{"formula": "indium disilicate", "sg": "P2_1/m, #11", "xc": "TPSSh", "theoretical smallest direct gap [eV]": 3.752}
{"formula": "Pb5S2SeTe2", "sg": "R-3m, #166", "xc": "PET-MAD-S 1.6 (machine-learned potential)", "remark": "without LO-TO splitting", "top optical phonon [cm-1]": 217}
{"formula": "InSnBi", "sg": "Pnma", "case": "+1.5% biaxial strain in the (010) plane", "xc": "r2SCAN meta-GGA", "volume [Å³/atom]": 30.0}
{"formula": "36H-silicon carbide", "case": "biaxial ε∥ = -0.5%, (0001) plane", "xc": "Vashishta (force field)", "energy relative to the unstrained cell [meV/atom]": 0.739, "mean in-plane stress, positive in tension [GPa]": -2.325}
{"formula": "F2I2Rb2Sr", "sg": "I4/mmm, #139", "case": "same cell size and shape as Rb2CaF2I2", "xc": "DFT (PBEsol)", "elastic constant C13 [GPa]": 8.60, "elastic constant C33 [GPa]": 42.76, "elastic constant C44 [GPa]": 8.56, "Poisson's ratio (Hill average)": 0.272, "longitudinal speed of sound in a polycrystal [km/s]": 3.372, "transverse speed of sound in a polycrystal [km/s]": 1.887}
{"formula": "RuCu2Al4 intermetallic", "sg": "Cmmm, #65", "xc": "MACE-MPA-0 (machine-learned potential)", "volume [Å³/atom]": 14.6}
{"formula": "C2Ge13Si", "sg": "Cm, #8", "case": "uniaxially strained by -3% along [001]", "xc": "DFT (PBEsol)", "energy relative to the unstrained cell [meV/atom]": 7.886, "uniaxial stress, positive in tension [GPa]": -4.258}
{"formula": "yttrium copper silicide (YCuSi)", "sg": "P4/nmm, #129", "case": "at a pressure of 3 GPa", "xc": "TM", "volume [Å³/atom]": 17.4, "experimental value": "YCuSi (P63/mmc) at ambient pressure: volume 18.49 Å³/atom (diffraction)"}
{"formula": "CMoNNb", "sg": "C2/m, #12", "xc": "MACE-MPA-0 (machine-learned potential)", "remark": "without LO-TO splitting", "top optical phonon [cm-1]": 505}
{"formula": "ScPb2NbO6", "sg": "P4/mmm", "xc": "DFT (PBEsol)", "theoretical smallest direct gap [eV]": 1.377, "experimental value": "ScPb2NbO6 (alloy, Pm-3m): band gap 3.2 eV (optical absorption edge)"}
{"formula": "SrCaIrRh3 intermetallic", "sg": "R3m, #160", "case": "biaxial ε∥ = +2%, (11-20) plane", "xc": "PBEsol+DMFT", "largest lasting moment of a d shell in the paramagnet [μB]": 0.141, "largest instantaneous moment of a d shell [μB]": 1.183, "mass enhancement of the quasiparticles": 1.176}
{"formula": "As4Ga2In3Sb", "sg": "Cm, #8", "xc": "PET-OMAD-S (machine-learned potential)", "remark": "without LO-TO splitting", "top optical phonon [cm-1]": 242}